Calculated properties

Formula; Symmetry; System; Theory; Computed Eg (direct) [eV]; measured
cubic ZrO2; -; -; SCAN; 4.256; ZrO2 (monoclinic, P21/c): smallest direct gap 5.3 eV (electron energy loss spectroscopy)
InGaCdO4; Imma; on the lattice of InGaZnO4; HSE03; 2.936; -
CdYAsSe; R3m; -; r2SCAN; 1.930; -
Sc3In3Ga2N8; P2/m; +2.4% biaxial strain in the (010) plane; PBEsol; 1.357; -